First-principles data

[rVV10, Reuss's bound, as under hydrostatic pressure] tetragonal CsPb2Br5 [I4/mcm]: incompressibility = 18 GPa; vs measured: bulk modulus 11.5 GPa (tetragonal layered, high-pressure diffraction)
[BEEF-vdW, with its ensemble's spread] tetragonal Fe2B [I4/mcm]: ΔHf = -0.28 eV/atom; vs measured: formation enthalpy -71.13 kJ/mol (298 K)
[G0W0 from r2SCAN, plus r2SCAN's shift by spin-orbit coupling] orthorhombic Rb₄GeP₄Se₁₂ [Pca2₁, no. 29], at the r2SCAN+rVV10 geometry: theoretical min. direct gap = 2.75 eV
[r2SCAN0] Sr4V2O4(Se2O5)(SeO3)4 [Fdd2]: ΔHf = -1.91 eV/atom
[r2SCANh] cubic yttrium platinum antimonide [F4̄3m, no. 216]: theoretical min. direct gap = 0.93 eV; vs measured: band gap 0.16 eV (high-temperature resistivity)
[optB88-vdW] orthorhombic ZrLa₂S₅ [Pnma, no. 62]: atomic volume = 22.0 Å^3/atom; vs measured: volume 21.71 Å³/atom (100 K, diffraction)
[rVV10] orthorhombic gadolinium scandate [Pnma, no. 62]: unit-cell edge length a = 5.803 angstrom, unit-cell parameter b = 8.007 angstrom, lattice parameter c = 5.530 angstrom; vs measured: a = 5.481, c = 7.929 Å (orthorhombic perovskite, Pbnm setting, on the paper's own axes)
[r2SCAN+D4] orthorhombic perovskite neodymium scandate: single-crystal elastic constant C33 = 297 GPa, single-crystal elastic constant C44 = 91.1 GPa, single-crystal elastic constant C66 = 108 GPa
[HSE06] C14 Al₂Hf: atomic volume = 17.2 Å^3/atom
[r2SCAN+rVV10] xenotime terbium phosphate: static k value = 8.3; vs measured: static permittivity 8.5 (ceramic, microwave frequency)
[r2SCAN0] stibnite antimony trisulfide [Pnma, no. 62]: incompressibility = 20 GPa; vs measured: bulk modulus 26.9 GPa
[r2SCAN+D3] hexagonal barium manganite [P6₃mc, no. 186] (remark: with HSE06's ε∞): highest zone-center phonon frequency with LO-TO splitting = 699 cm⁻¹
[PBEsol] Ce3Al [P63/mmc]: atomic volume = 24.5 Å^3/atom; vs measured: volume 29.27 Å³/atom (diffraction)
[r2SCAN+D4] hexagonal Ga₃SmK₃B₁₂S₁₂I [P6₃22, no. 182]: unit-cell edge length a = 12.848 angstrom, lattice parameter c = 9.278 angstrom; vs measured: a = 12.921, c = 9.318 Å (293 K, diffraction)
[PBEsol] cubic Pd₃Gd [Pm3̄m, no. 221]: unit-cell edge length a = 4.074 angstrom; vs measured: a = 4.08 Å (diffraction)
[HSE06] rhombohedral indium hydroxide [R3̄, no. 148]: theoretical energy gap = 4.64 eV; vs measured: In(OH)3 (Im-3): band gap 5.17 eV